DFT-r2SCAN gives AlRuO<sub>4</sub> (#13) a net spin moment of 0.0 μB per atom.
DFT-HSE06 predicts that CaLaThB3N6 (P-1) has a calculated E<sub>g</sub>^dir of 3.42 eV.
r2SCAN+rVV10 gives SnMo<sub>2</sub>Se<sub>5</sub> (#14) a calculated E<sub>g</sub>^dir of 0.84 eV.
DFT-r2SCAN gives Cu<sub>9</sub>GeV<sub>3</sub>Se<sub>12</sub> (#35) a formation enthalpy of -0.4 eV/atom.
DFT-r2SCAN predicts that the (001) surface of Sr3Nb5O15 (P4/mbm) has a surface energy σ of 1.1 J/m².
r2SCAN+U predicts that Fe<sub>2</sub>MoO<sub>6</sub>(01-12) surface (#160) (remark: may be polar) has a surface energy σ of 0.4 J/m².
As measured, Bi2GeTe4 (R-3m) has a volume of 29.61 Å³/atom (diffraction). r2SCAN+rVV10 gives Bi<sub>2</sub>GeTe<sub>4</sub> (#166) a V/N of 32 Å3/atom.
DFT-r2SCAN gives TiFeIrSi (F-43m) a G of 85 GPa and a Young's modulus E of 227 GPa.
r2SCAN+rVV10 predicts that RuSi2O7 (P21/c) has a V/N of 14 Å3/atom.
DFT-r2SCAN gives CaAgSi (Imm2) a formation enthalpy of -0.4 eV/atom.
DFT-r2SCAN gives ScTi2C2N (P3m1) a net spin moment of 0.0 μB per atom.
Experiment gives HfZn2 (Fd-3m) a volume of 16.34 Å³/atom (diffraction). DFT-r2SCAN gives HfZn<sub>2</sub> (#191) a V/N of 16 Å3/atom.
DFT-r2SCAN gives TiHg (#123) a formation enthalpy of -0.1 eV/atom.
DFT-PBEsol predicts that V2Fe4BeSi (P4/mmm) has a calculated band gap E<sub>g</sub> of 0.0 eV.
DFT-r2SCAN predicts that Sr<sub>4</sub>Y<sub>4</sub>Mn<sub>2</sub>Fe<sub>3</sub>Zr<sub>3</sub>O<sub>24</sub> (#14) (remark: the magnetic order is undecided) has a largest atom-resolved magnetic moment of 3.78 Bohr magnetons, a magnetization of 0.00 T, a spin polarization ratio at the Fermi energy (absolute value) of 0.00 % and an energy of the lowest non-ferromagnetic order relative to the ferromagnetic state of -138 meV per magnetic atom.
DFT-r2SCAN gives BaCrMoTe<sub>4</sub> (#1) (remark: the magnetic order is undecided) a largest atom-resolved magnetic moment of 3.17 Bohr magnetons, a magnetization of 0.17 T, a spin polarization ratio at the Fermi energy (absolute value) of 35 % and an energy of the lowest non-ferromagnetic order relative to the ferromagnetic state of 0.0 meV per magnetic atom.